At the r²SCAN level, In1 N5 Sc4 (space group I4/m) shows a hole conductivity effective mass (directional harmonic mean) of 0.452 mₑ. At the r²SCAN level, a sheet of C (-1% uniaxial strain in its plane, at right angles to a shortest lattice vector) shows a theoretical bandgap of 0.00 eV. At the PET-OMAD-S (machine-learned potential) level, N2 Nb1 Ta1 (space group P-6m2) shows an average volume per atom of 10.7 Å³/atom. According to DFT-LDA, Ba2 F2 Ga1 O4 Sc1 (space group I4/mmm) (+1% biaxial strain parallel to (110)) has a theoretical minimum direct band gap of 3.414 eV. At the GGA-PBE level, Cl2 Ti1 (space group Fm-3m) shows a largest local spin magnetic moment μ_spin of 1.636 Bohr magnetons. At the r²SCAN+D3(BJ) level, Br2 F2 Sn1 (space group Cmmm) (-1.2% biaxial strain parallel to (010)) shows a softest optical mode frequency at q = 0 (negative if unstable) of 56.82 cm-1. At the PBE0 level, h-ScN (space group P63/mmc) shows a theoretical minimum direct band gap of 2.987 eV. When ScN (rock-salt, Fm-3m) is measured, the smallest direct gap is 2.1 eV. At the GGA-PBEsol level, Cd4 Pb1 S5 (space group C2/m) shows a CBM effective mass of 0.28 mₑ. According to GGA-PBEsol, C1 In2 S1 (space group R3m) (-2% biaxial strain parallel to (0001)) has an average volume per atom of 20.0 Å³/atom. At the DFT-LDA level, Au1 Cu2 Sn1 (space group P-6m2) shows an E_form of 0.08 eV per atom. According to WC, Ag2CoSn (space group Pm) (spins ferromagnetic) has an average DOS within approximately ±0.4 eV of the Fermi level of 0.779 states/eV per atom, an electron spin polarization in an energy window around EF of -55.91 % and a largest local spin magnetic moment μ_spin of 1.408 Bohr magnetons. According to CHGNet 0.3.0 (machine-learned potential), CoAl2O4 spinel has an average volume per atom of 9.8 Å³/atom. According to GGA-PBEsol, CuPt-ordered GaAlAs2 has a softest optical mode frequency at q = 0 (negative if unstable) of 63.08 cm-1. At the PET-OMat-S (machine-learned potential) level, Cd4 S3 Se1 (space group Pm-3m) shows an E_form of -0.49 eV per atom. At the B3LYP level, KF (space group Fm-3m) shows a theoretical minimum direct band gap of 8.479 eV. In experiments on KF (Fm-3m), the band gap is 10.9 eV. At the PBE+D3 level, Ag4 In2 Sb1 Sn1 (space group Pmm2) shows a theoretical bandgap of 0.00 eV. At the r²SCAN level, Al2 Bi1 La1 O6 (space group I-42m) shows an average volume per atom of 10.8 Å³/atom. At the SevenNet-0 (machine-learned potential) level, Mg1 Pd1 Te4 (space group P21/c) shows a Voigt–Reuss–Hill shear modulus of 7.65 GPa, a modulus of elasticity (Hill average) of 21.63 GPa, a Poisson's ratio (Voigt–Reuss–Hill average) of 0.414, a longitudinal acoustic velocity (polycrystalline average) of 2.820 km/s, a polycrystalline transverse sound velocity of 1.080 km/s and a θD from the mean sound velocity of 121.5 K. At the r²SCAN level, Ga8P3As5 (space group P2) shows an a-axis lattice constant of 7.899 Å, a length of lattice vector b of 5.582 Å, a cell parameter along the c axis of 8.825 Å, a density of 4.891 g/cm3, an avg. NN distance rNN of 2.397 Å and a conventional-cell β of 116.5 degrees. At the Stillinger-Weber (force field) level, Cd2 S1 Se1 (space group P3m1) (+1.5% uniaxial strain parallel to [0001]) (remark: without LO-TO splitting) shows a highest phonon wavenumber at q = 0 (without LO–TO splitting) of 360 cm-1. At the SevenNet-0 (machine-learned potential) level, Sn2Si3Ge5 (space group Imm2) shows a θD from the mean sound velocity of 218.6 K. According to r²SCAN, Si3 Ti1 V4 (space group I4/mcm) has an E_form of -0.59 eV per atom. At the GGA-PBE level, Al4 C2 Ge1 (space group R3m) (at p = 3 GPa) shows an average DOS within approximately ±0.2 eV of the Fermi level of 0.272 states/eV per atom. At the DFT-LDA level, As3 Mn4 Na4 P1 (space group Pmm2) shows an average DOS within approximately ±0.4 eV of the Fermi level of 0.616 states/eV per atom, an electron spin polarization in an energy window around EF of -14.61 % and a largest local spin magnetic moment μ_spin of 1.749 Bohr magnetons. At the SCAN level, Co1 F4 Fe1 (space group Cmmm) (-1.6% uniaxial strain parallel to [010]) shows a largest local spin magnetic moment μ_spin of 3.694 Bohr magnetons. At the PET-OMat-S (machine-learned potential) level, Ga7 P3 Sb4 (space group Imm2) (remark: without LO-TO splitting) shows a highest phonon wavenumber at q = 0 (without LO–TO splitting) of 321 cm-1. According to MACE-MPA-0 (machine-learned potential), B4 Ca1 Li8 O12 Sr1 (space group P2/m) has an average volume per atom of 10.7 Å³/atom. At the GGA-PBEsol level, orthorhombic tridymite (SiO2) (space group C2221) (+3% uniaxial strain parallel to [010]) shows a CBM effective mass of 0.56 mₑ. Experiment gives SiO2 (amorphous) an electron mass of 0.5 m_e (film, tunnelling effective mass, thermally grown thin oxide, Fowler-Nordheim tunnelling). At the GGA-PBE level, Ga1 In3 S6 (space group R3) shows a stiffness matrix element C33 of 110.1 GPa, a stiffness matrix element C44 of 16.12 GPa, a Poisson's ratio (Voigt–Reuss–Hill average) of 0.360, a longitudinal acoustic velocity (polycrystalline average) of 4.717 km/s, a polycrystalline transverse sound velocity of 2.204 km/s and a θD from the mean sound velocity of 264.4 K. At the GGA-PBEsol level, Co1 Cu2 Sn1 (space group Fm-3m) (remark: not the ground state) shows an average volume per atom of 13.3 Å³/atom. According to GGA-PBE, As3 P1 V6 (space group Cmc21) has an a-axis lattice constant of 3.287 Å, a length of lattice vector b of 13.79 Å and a cell parameter along the c axis of 12.71 Å. According to GGA-PBEsol, dolomite-type BaB2TiO6 (space group R-3) (+1% uniaxial strain along [0001]) (remark: without LO-TO splitting) has a highest phonon wavenumber at q = 0 (without LO–TO splitting) of 1216 cm-1.